Computed values

Within GFN1-xTB (tight binding), tetragonal WZrS4 [I-4] (remark: doubtful: it relaxed to a cell whose proportions differ from the given one's by over 8%) is found to have a theoretical bandgap energy of 0.00 eV.

aluminum antimonide (+1% biaxial strain in the (001) plane) was studied in PET-MAD-S 1.6 (machine-learned potential), where its volume per atom equals 29.8 A^3/atom. As measured, unstrained AlSb (F-43m) has a volume of 28.86 Å³/atom (diffraction).

Within PBEsol, monoclinic LaCu2AlO4 [C2/m] (at 2.5 GPa) is found to have an average electron effective mass of 0.53 m₀.

Within rSCAN, LaLuAl2O6 [P4/mmm] (at 1.5 GPa) (remark: doubtful) is found to have a hole conductivity effective mass (directional harmonic mean) of 1.371 m₀.

Within PBE, orthorhombic MnAg3 [Cmmm] (remark: not the ground state) is found to have a DOS within ~0.2 eV of EF of 0.466 states/eV per atom, a mean magnitude of the group velocity on the Fermi surface of 5.325 10⁵ m/s, a near-EF spin polarization of -38.65 % and a highest spin moment of any atom of 3.743 μ_B.

cubic Mg3CTe [Pm-3m] was studied in PBEsol, where its volume per atom equals 17.7 A^3/atom.

MoSSe [P-6m2] (+4.5% shear strain between [11-20] and [1-100]) was studied in GFN1-xTB (tight binding) (remark: doubtful), where its hole conductivity effective mass (directional harmonic mean) equals 1.478 m₀.

Within PBE, tetragonal Hf2HgN2 [P4mm] is found to have a density of 10.08 g/cm^3, an average nearest-neighbor distance of 2.195 Å, a unit-cell edge length a of 4.232 Å, a lattice constant c of 5.388 Å and an average distance from the Hf site to its 4 nearest neighbors of 2.163 Å.

Al2NP [P-3m1] was studied in PET-OMat-S (machine-learned potential), where its softest optical mode frequency at q = 0 (negative if unstable) equals 99.87 1/cm.

Within PBE, 19H-silicon carbide (-1.2% biaxial strain in the (0001) plane) is found to have a unit-cell edge length a of 3.057 Å, a lattice constant c of 48.21 Å, a density of 3.242 g/cm^3, an average nearest-neighbor distance of 1.877 Å, a shortest Si–X distance (X in the first shell) of 1.876 Å and a distance from silicon to the furthest atom in its first coordination sphere of 1.901 Å. Measurements on unstrained SiC (19H, P3m1) find a = 3.08, c = 47.85 Å. Measurements on unstrained SiC (α, P63mc) find a density of 3.2 g/cm³ (ceramic, sintered).

CuPt-ordered In2PAs (+0.5% uniaxial strain along [0001]) was studied in PBE, where its softest optical mode frequency at q = 0 (negative if unstable) equals 48.07 1/cm.

TaWRe2P4 [Amm2] was studied in r2SCAN, where its density equals 12.30 g/cm^3, its average nearest-neighbor distance equals 2.446 Å, its unit-cell edge length a equals 3.243 Å, its unit cell dimension b equals 6.349 Å, its lattice constant c equals 11.29 Å and its average distance from the Re site to its 6 nearest neighbors equals 2.454 Å.

gamma-stannous fluoride (+1% biaxial strain in the (001) plane) was studied in LAK, where its elastic strain energy equals 0.167 meV atom⁻¹ and its direction-averaged in-plane stress σip (positive for tension) equals 0.441 GPa.

Si8C5Ge3 [Pm] was studied in PBEsol, where its DOS within ~0.4 eV of EF equals 0.193 states/eV per atom.

Within PBEsol, a nanosheet of WAsBr (+1% biaxial strain in its plane) (remark: doubtful) is found to have an E_vac − E_VBM of 5.94 eV.

monoclinic Sn2BiSb3Te8 [Cm] (+0.75% biaxial strain in the (100) plane) was studied in rev-vdW-DF2, where its distance from tellurium to the furthest atom in its first coordination sphere equals 3.255 Å and its lattice strain perpendicular to the (100) planes equals -0.822 %.

GeC5 [P3m1] (+1.2% biaxial strain in the (0001) plane) was studied in r2SCAN, where its volume per atom equals 7.9 A^3/atom.

orthorhombic K2MnC2O6 [Fdd2] was studied in r2SCAN, where its net magnetic moment μ equals 0.00 Bohr magnetons per atom.

Within PBE, hexagonal lithium iodide is found to have a unit-cell edge length a of 4.566 Å, a lattice constant c of 7.400 Å, a density of 3.327 g/cm^3 and an average nearest-neighbor distance of 2.788 Å. In experiments on LiI (B1, Fm-3m), the density is 4.06 g/cm³. In experiments on LiI (P63mc), a = 4.514, c = 7.311 Å (film, X-ray diffraction).

Within HSE06@PBE, hexagonal W3MoTe8 [P-6m2] is found to have a theoretical bandgap energy of 1.13 eV.

InGa4N5 [I-4m2] was studied in PET-OMAD-S+D3(BJ) (machine-learned potential) (remark: without LO-TO splitting), where its ω_max(Γ) equals 685 1/cm.

ScCa2TaO6 [Pmm2] was studied in LDA (remark: doubtful: it includes the strain energy of another functional's geometry), where its formation energy per atom equals -3.43 eV atom⁻¹.

trigonal MgFeTe2 [P3m1] was studied in PBEsol, where its volume per atom equals 29.6 A^3/atom.

layered perovskite LiLaNb2O7 [I-4m2] was studied in LDA, where its unit-cell edge length a equals 3.837 Å, its lattice constant c equals 19.13 Å, its density equals 5.232 g/cm^3 and its average nearest-neighbor distance equals 1.991 Å.